Calculated properties

compound  space group  case  functional  remark  volume [Å³ per atom]  measured
GeSiO4  C2221  +0.5% biaxial strain in the (010) plane  MACE-MPA-0 (machine-learned potential)  -  16  -
CoPt$_{2}$NiSi$_{2}$  R3m, No. 160  at p = 5 GPa  rev-vdW-DF2  -  14  -
Cu2InGaSe4  I-4  -  RPBE+D3  -  23  -
Sn3PtSe8  C2/m  -  PBE+D3(BJ)  -  24  -
BiSbTe$_{4}$  C2/m, No. 12  -  PBEsol  -  31  -
Mo$_{2}$CoS$_{4}$  C2/m, No. 12  +1% equibiaxial strain in (001)  PBEsol  -  15  unstrained Mo2CoS4 (C2/m): volume 15.82 Å³/atom (diffraction)
CaZn$_{3}$O$_{4}$  Amm2, No. 38  -  rigid-ion Morse (force field)  -  14  -
Cu$_{4}$ICl$_{3}$  P$\bar{4}$3m, No. 215  -1% equibiaxial strain in (111)  GFN1-xTB (tight binding)  -  23  -
Pb$_{3}$SnSe$_{4}$  P4/mmm, No. 123  -  GFN1-xTB (tight binding)  -  25  -
2H-AlP  -  -2.4% equibiaxial strain in (11$\bar{2}$0)  WC  -  20  -
InBeAs  P63/mmc  -  PET-MAD-S 1.6 (machine-learned potential)  -  21  -
Pt$_{3}$CuAl$_{4}$  R3, No. 146  -  PET-OMat-S (machine-learned potential)  -  15  -
ScAlN$_{2}$  P4/mmm, No. 123  +1% equibiaxial strain in (001)  PET-MAD-S 1.6 (machine-learned potential)  -  10  -
Ni$_{2}$AlO$_{4}$  I4$_{1}$/amd, No. 141  -  PBE  not the ground state  10  -
InBN$_{2}$  Pmmn, No. 59  -  rev-vdW-DF2  -  11  -
hcp Y  P63/mmc  -  AM05  -  32  volume 33.18 Å³/atom (diffraction)
Fe3Co  P4/mmm  -  EAM (force field)  -  12  -
L12 Pt$_{3}$Pb  -  -  CHGNet 0.3.0 (machine-learned potential)  -  18  volume 16.71 Å³/atom (diffraction)
beta-FeB  Pnma  -  PET-OMat-S (machine-learned potential)  -  8  volume 8.23 Å³/atom (300 K, diffraction)
Si$_{2}$GeSn  R3m, No. 160  ε_[1$\bar{1}$00] = +0.8%, uniaxial  r2SCAN  -  24  -
ScGaN2  R-3m  -  PBE  -  11  -
Sn2Ge3Si7  Cm  -  GFN1-xTB (tight binding)  -  24  -
Ca2CdZnO4  P4/mmm  -  optB88-vdW  -  13  -
SnGe$_{2}$N$_{4}$  P2$_{1}$/m, No. 11  -0.5% equibiaxial strain in (100)  MACE-MPA-0 (machine-learned potential)  -  14  -
AlPt  R$\bar{3}$m, No. 166  -  PBEsol  -  15  -
ZrNbCN  P4/mmm, No. 123  ε_[001] = -1.5%, uniaxial  r2SCAN  -  12  -
SiO2  P6222  -0.5% uniaxial strain along [0001]  CHGNet 0.3.0 (machine-learned potential)  -  14  unstrained SiO2 (P6222): volume 13.23 Å³/atom (diffraction)
wurtzite ZnS  P6$_{3}$mc, No. 186  -1% equibiaxial strain in (0001)  PET-OMat-S (machine-learned potential)  -  20  unstrained ZnS (P63mc): volume 19.81 Å³/atom (diffraction)
diamond-cubic Ge  -  -  GFN1-xTB (tight binding)  -  24  volume 22.63 Å³/atom (diffraction)
BaPd$_{2}$Bi$_{2}$  P4/mmm, No. 123  -  PBE  -  29  -
CuAu-ordered InGaSb$_{2}$  P$\bar{4}$m2, No. 115  ε_[110] = +1%, uniaxial  SCAN  -  32  -
HfWTi$_{2}$Si$_{4}$  Pm, No. 6  +3% equibiaxial strain in (010)  PBE  -  16  -